Calculated properties

Formula; Symmetry; Case; Method; Remark; WF [eV]; expt.
CdI2-type vanadium(IV) telluride; -; free-standing 2D crystal, 4 layers; PBE+D3(BJ); -; 4.60; VTe2 (P-3m1): work function 4.7 eV (film, 1 layer, (001) face, 300 K, synchrotron photoemission)
NbTiO₄(100) slab; I-4m2; 3.9 Å film; HSE03; doubtful: this k-mesh is coarse for a metal; 3.86; -
VSnS₄; -; free-standing 2D crystal; PBE; -; 5.93; -
NbWMo; -; (010) slab, about 9 Å thick (on the ordered crystal's own axes), with Si for the outermost Mo; PBE; -; 4.48; -
2H-TaS2; P63/mmc; sheet, 3 layers; PBE+D3(BJ); -; 5.93; TaS2 (P63/mmc): work function 5.6 eV
Zr₃N₂(0001) slab; R-3c; 7.8 Å film; r2SCAN; -; 4.47; -
MoNi; -; (001) slab, about 11 Å thick ({001} on the underlying tetragonal axes), with Nb for the outermost Mo; PBEsol; -; 4.20; -
lautite (CuAsS); -; (010) slab, 7.5 Å film; LDA; -; 5.30; -
NaBi(101) slab; P4/mmm; 16.9 Å film; LDA+SOC; -; 3.64; -
cubic zirconium(III) nitride(110) slab; -; 6.4 Å film; LDA; -; 3.25; ZrN (Fm-3m): work function 3.9 eV
Zr₂Ag(001) slab; I4/mmm; 17.9 Å film; PBEsol; -; 3.84; -
VNi₂; -; (001) slab, about 8 Å thick; PBE; -; 4.88; -
TaNbW2S8; -; sheet; PBE; -; 5.86; -
NiTe; -; (10-10) film, about 10 Å thick; PBEsol; -; 4.67; -
Zr₂Fe(101) slab; I4/mcm; 6.3 Å film; PBEsol; -; 3.85; -
L12 Fe₃Ga(111) slab; Pm-3m; 8.4 Å film; r2SCAN; -; 4.71; -